Compound & Symmetry & System & Functional & Remark & Result & observed \\
\hline
orthorhombic Ni3Fe2Mn & Pmmm & - & r²SCAN & doubtful: it relaxed to a cell whose proportions differ from the given one's by over 8% & magnetic moment 1.95 μ_B/atom & - \\
orthorhombic Al5PAs3Sb & Imm2 & +2.4% biaxial strain in the (001) plane, other dimensions held & PBE & - & calculated bandgap energy 1.02 eV & - \\
monoclinic Pt3S2Se4 & C2/m & C2/m order with 39% unlike pairs & PET-OMAD-S (machine-learned potential) & doubtful: it includes the strain energy of another functional's geometry & formation energy -0.41 eV per atom & - \\
NbMoO5 & Amm2 & - & PBEsol & doubtful & spin polarization near E_F 14.29 % & - \\
rhombohedral NiPt & R-3m & - & TPSS & - & calculated bandgap energy 0.00 eV & Pt0.5Ni0.5 (alloy, disordered fcc, Fm-3m): band gap = 0 eV (a metal, no gap) \\
B3 aluminum arsenide & - & -1.5% biaxial strain in the (001) plane & PBE & - & calculated bandgap energy 1.38 eV & unstrained AlAs (F-43m): band gap = 2.16 eV \\
tetragonal Ti3PbSr2O9 & P4/mmm & at 16 GPa & PBE & - & electron band mass 0.58 m0 & - \\
trigonal GeSi5C6 & P31m & +0.5% biaxial strain in the (10-10) plane & GFN1-xTB (tight binding) & - & electron band mass 0.52 m0 & - \\
orthorhombic NiPtSi2 & Pmn21 & +3% uniaxial strain along [010] & PBEsol & - & volume 13.6 Å³ per atom & - \\
In2PI & P-6m2 & - & rev-vdW-DF2 & - & hole effective mass (harmonic mean over directions) 0.789 m0 & - \\
rhombohedral Nb2LiNaO6 & R3 & at 2 GPa & PBE & - & calculated minimum direct band gap 3.251 eV & - \\
trigonal ordered Ga0.5Al0.5As & P3m1 & - & AM05 & - & calculated bandgap energy 0.73 eV & - \\